At the a calculation of effective masses (r2SCAN on HSE06's structure, without spin-orbit coupling) level, Li8HfO6 [R-3] shows a minimum eigenvalue of the hole effective-mass tensor of 1.70 m_0, a hole effective mass in the heaviest direction of 3.90 m_0, a VB1–VB2 splitting at the VBM of 0.05 eV, a smallest splitting between the lowest and next conduction bands near the conduction band minimum of 0.14 eV and a smallest separation ΔE_min to the next band for near-edge hole states of 0.00 eV.
At the r2SCAN meta-GGA level, C2 Cu1 Ti3 [P-3m1, no. 164] shows a magnetization M of 0.0 μB/atom.
According to r2SCAN meta-GGA, skutterudite UPt4Ge12 has an E_form of -0.3 eV per atom.
At the r2SCAN meta-GGA level, LiMnSb [P-3m1] shows an E_form of -0.4 eV per atom.
At the r2SCAN+rVV10 level, F6 Hg2 In1 Nb1 [P-31m, no. 162] shows an E_form of -2.4 eV per atom.
At the r2SCAN meta-GGA level, N1 Pd1 Sc1 Zr1 [Cmcm, no. 63] shows a current spin polarisation (positive for majority spin) of 0.0 %, a minimum plasma energy ħω_p over all directions of 2.16 eV, a maximum plasma frequency over all directions of 3.93 eV, a ρλ product of 19.8 10⁻¹⁶ Ω m², a ρ_0λ along the optimal transport axis of 12.3 10⁻¹⁶ Ω m² and a ρλ along the worst axis of 32.9 10⁻¹⁶ Ω m².
According to Boltzmann equation in PET-MAD, on a structure that the potential relaxed and DFT didn't, O8 P2 Rb1 Ta1 [R-3, no. 148] (temperature: 300) has a mean lattice thermal conductivity κ_L at room temperature (BTE, machine learning potential) of 1.41 W m-1 K-1, a lattice thermal conductivity along the most conductive direction at room temperature from the Boltzmann transport equation with a machine-learned potential of 1.80 W m-1 K-1, a lattice thermal conductivity along the least conductive direction at room temperature (BTE, machine-learned potential) of 0.63 W m-1 K-1, a ratio of largest to smallest principal lattice thermal conductivity at room temperature from the phonon Boltzmann equation with a machine-learnt potential of 2.84, a direction-averaged LTC in the isotopically pure limit at room temperature (MLP-based phonon BTE) of 1.42 W m-1 K-1 and a MLIP-BTE average phonon linewidth normalized by frequency at room temperature of 4.3 %.
At the HSE06+D3 level, cotunnite-type PbBr2 [Pnma] shows an E_form of -1.0 eV per atom. In experiments on PbBr2 (Pnma), the formation enthalpy is -66.2 kcal/mol (PbCl2 type, 298 K).
At the r2SCAN+rVV10 level, Ba1 N2 Ra1 Zn1 [P4/mmm, no. 123] shows a volume of 23 Å³/atom.
According to GGA-PBEsol, Nb2N3 [P-4m2] has a smallest principal value of the phonon-limited resistivity tensor at room temperature of 34.85 μΩ·cm, a ratio of the resistivity along the least conductive direction to that along the most conductive of 3.58, a phonon contribution to the electrical resistivity at 77 K (Ziman formula) of 3.36 μΩ·cm, a phonon-limited (1/ρ)(dρ/dT) at room temperature of 0.446 % per K, an electron mean free time in the Drude model at room temperature of 7.8 fs and a DFT-PBEsol intraband plasma frequency of 3.70 eV.
At the r2SCAN meta-GGA level, C1 O5 Sb2 [Fdd2, no. 43] shows an E_form of -1.3 eV per atom.
At the HSE06 hybrid DFT level, tetragonal inverse spinel magnesium orthostannate shows a magnetization M of 0.0 μB/atom.
At the PBEsol, from the optical spectrum level, Ca1 Cu1 Sb2 [P4/nmm, no. 129] (wavelength: 633, thickness: 10) shows a free-carrier plasma frequency ω_p of 4.88 eV.
At the r2SCAN+rVV10 level, CsSnH2F3 [C2/m] shows a magnetization M of 0.0 μB/atom.
At the r2SCAN+rVV10 level, Hf1 Pb1 Se3 [Pnma, no. 62] shows an E_form of -1.2 eV per atom.
According to an independent-particle absorption spectrum (r2SCAN, shifted to G0W0's gap), In1 La1 O2 [R-3m, no. 166] has a variation of the optical absorption onset with polarisation of 0.49 eV and a computed absorption onset offset E_onset − E_g of 0.00 eV.
According to r2SCAN+rVV10, CaSnTe2 [P4/mmm] (remark: without LO-TO splitting) has a highest optical phonon frequency at Γ of 171 cm^-1.
According to r2SCAN+rVV10, In1 Rb1 S2 [I4/mcm, no. 140] has a volume of 27 Å³/atom. Measurements on In1 Rb1 S2 (C2/c) find a volume of 29.33 Å³/atom (diffraction).
At the isotropic Eliashberg theory in PBEsol level, Rh2 Ru1 Ta1 [P4/mmm, no. 123] shows an isotropic Migdal–Eliashberg critical temperature of 0.5 K.
According to HSE06+D3, As1 Br1 S1 [Ama2, no. 40] has a computed VBM–CBM gap of 2.6 eV. Experimentally, As1 Br1 S1 (phase not stated) has an optical gap of 2.67 eV (absorption edge).
According to r2SCAN meta-GGA, K3Lu(BO3)2 [Pnnm] has an E_form of -2.7 eV per atom.
At the r2SCAN meta-GGA level, Ca3 Cl2 Cu2 O4 [I4/mmm, no. 139] shows a density of 4.00 g/cm3, an E_hull (compound itself excluded from the hull) of -5 meV atom⁻¹ and a cohesive energy of 4.77 eV per atom.
At the r2SCAN+rVV10 level, cesium hexachloroplumbate(IV) (Cs2PbCl6) [Fm-3m, no. 225] shows a volume of 31 Å³/atom. Measurements on it find a volume of 31.38 Å³/atom (diffraction).
According to anisotropic Eliashberg theory in PBEsol, La1 Y1 [R-3m, no. 166] has a superconducting transition temperature from anisotropic Eliashberg theory of 3.1 K. When La1 Y1 (phase not stated) is measured, the superconducting temperature is 1.7 K.
At the r2SCAN+D4 level, silver(I) iodide (AgI) [R3m, no. 160] shows a m_e* of 0.26 m_0. Measurements on AgI (phase not stated) find an electron mass of 0.53 m_e (weighted average over directions).
According to r2SCAN+rVV10, Cd3 O1 Pb1 [Pm-3m, no. 221] has a magnetization M of 0.0 μB/atom.
At the r2SCAN meta-GGA level, Ba1 Mg2 Si2 [I4/mmm, no. 139] shows a r2SCAN electron-phonon resistivity at room temperature in the lowest-resistivity direction of 59.73 μΩ·cm.
At the r2SCAN meta-GGA level, Ti5AlC3H [R3m] shows an E_form of -0.8 eV per atom.
At the r2SCAN+rVV10, for the best-conducting or the mean polarisation level, Ba3 F4 Sb1 [P4/mmm, no. 123] shows a lowest plasmon excitation energy (polarization-averaged or polarized along the best-conducting direction) of 1.90 eV.
According to r2SCAN+rVV10, alpha-PdCl2 [Pnnm] has a density of 4.37 g/cm3, an E_hull (compound itself excluded from the hull) of 36 meV atom⁻¹ and a cohesive energy of 3.03 eV per atom. When it is measured, the density is 4 g/cm³ (orthorhombic, 291 K). When PdCl2 (phase not stated) is measured, the cohesive energy is 2.83 eV per atom (heats of formation).
According to DFT-LDA, RbMgCl3 [Pm-3m] has a 1/α at 30.4 nm (TDDFT) of 99.1 nm, a 1/α at 58.4 nm (TDDFT) of 9.8 nm, a reflectance at a wavelength of 30.4 nm from time-dependent density functional theory of 0.42 %, a reflectance at a wavelength of 58.4 nm from time-dependent density functional theory of 9.4 % and an absorption length ratio L_abs(30.4 nm)/L_abs(58.4 nm) of 10.1.
According to r2SCAN meta-GGA, Nb1 Ta2 [I4/mmm, no. 139] has an E_form of 0.0 eV per atom.